Computed values

At the DFT-HSE06 level, SnIn2S in I-42d, No. 122 shows a calculated energy band gap of 0.20 eV.

At the r2SCAN+rVV10 level, MgGa2SiN4 in Pmn21 shows a min. optical phonon freq. (Γ point) of 145 cm⁻¹, a highest Γ-point phonon frequency including LO–TO splitting of 938 cm⁻¹ and a mean polar phonon frequency of 533 cm⁻¹.

At the DFT-r2SCAN level, Sn3AuBa in I4mm, No. 107 shows a density ρ of 8.02 g cm⁻³, an energy relative to the most stable decomposition products of -18 meV per atom, an atomisation energy per atom of 3.61 eV atom⁻¹ and a D(EF) of 0.23 per eV per atom.

At the r2SCAN+rVV10 level, beta′-arsenic tritelluride shows a V/N of 28.6 Å³/atom. Experiment gives As2Te3 (C2/m) a volume of 28.45 Å³/atom (diffraction).

According to r2SCAN+rVV10, MoTaTi in I4mm, No. 107 has a ratio of the two largest principal plasma energies (smaller/larger) of 1, a flat-surface solar absorptance of 37 %, a visible light transmission (VLT) at 10 nm film thickness of 19 %, a localised surface plasmon Q factor (−ε1/ε2) for 633 nm light of 0.02, a power reflection coefficient at 633 nm of 56 % and a reflectance contrast between polarisations at 633 nm of 11 points.

According to DFT-HSE06, InCd2NaS4 in Cm, No. 8 has a frequency of the most intense Raman mode above 50 cm⁻¹ calculated with HSE06 of 343 cm⁻¹, a HSE06 differential Raman cross section per unit volume of the most intense peak above 50 cm⁻¹ of 92.0 10⁻⁹ per cm and steradian, a total Raman scattering efficiency above 50 cm⁻¹ (HSE06, LO modes excluded) of 491.5 10⁻⁹ per cm and steradian, an area of the dominant Raman line normalised to that of the whole spectrum, from the HSE06 hybrid functional of 19 % and a frequency of the highest optical mode at Γ calculated with the HSE06 hybrid functional, neglecting LO–TO splitting of 343 cm⁻¹.

At the DFT-r2SCAN level, In4Rh2Sc5 in Pbam, No. 55 shows a bulk modulus B of 88 GPa.

According to G₀W₀@r2SCAN (with r2SCAN's spin-orbit coupling added), AlRbS3 in Cc, No. 9 has a calculated G0W0+SOC direct band gap of 4.89 eV and a lowest direct bandgap relative to the fundamental bandgap (one-shot GW with spin-orbit interaction) of 0.12 eV.